First-principles data

With HSE06, we obtain for Mn2O6SnTi (R3, rhombohedral) (fixed Mn2ZrSnO6 cell) a calculated band gap of 2.78 eV.

With PBEsol, we obtain for Ga5SbP4As2 (Cm) (on the lattice of Ga5AlP4As2) a mean distance to the nearest neighbour of 2.365 Å and a mean distance from the Sb site to its 4 nearest neighbours of 2.671 Å.

Calculations on Cu6AlGa (Pmm2) with PW91 yield a calculated band gap of 0.00 eV.

Calculations on CaZn3O4 (Amm2) (+1% biaxial strain in the (010) plane) with PBEsol yield a mean electron mass of 0.22 electron masses.

Calculations on Ag2AuIn3 (Amm2, orthorhombic) (under uniaxial strain of +1% in the [100] direction) with SevenNet-0 (machine-learned potential) yield a volume of 21.5 Å³ per atom.

With MACE-MPA-0 (machine-learned potential), we obtain for HfSnSiGeO8 (I-4m2) an elastic constant C44 of 60.74 GPa.

With SevenNet-l3i5 (machine-learned potential), we obtain for cubic GeTe (Fm-3m, cubic) a volume of 27.2 Å³ per atom. Experimentally, it has a volume of 27.16 Å³/atom (diffraction).

Calculations on CeS6Sr2W (P4/mmm, tetragonal) with PBE (remark: doubtful) yield a net moment of 0.00 μB per atom.

With PBE+D3(BJ), we obtain for SSb2Te2 (R3m, rhombohedral) ((0001)-plane biaxial strain: +0.5%) (remark: without LO-TO splitting) a top optical phonon of 207 cm⁻¹.

Calculations on Ga3In2P5 (I-4m2, tetragonal) with PET-OMat-S (machine-learned potential) yield a volume of 23.0 Å³ per atom.

With PBE, we obtain for SeSn (P63mc, hexagonal) (remark: doubtful: it includes the strain energy of another functional's geometry) an energy of formation of -0.33 eV per atom. In experiments on SeSn (Pnma), the formation enthalpy is -88.6 kJ/mol.

With PW91, we obtain for In3Li2PbSn2 (Pmmm, orthorhombic) ((001) in-plane biaxial strain of +1.5%, no out-of-plane cell relaxation) a density of states at the Fermi level of 0.463 states/eV per atom and a mean in-plane stress, positive in tension of 1.054 GPa.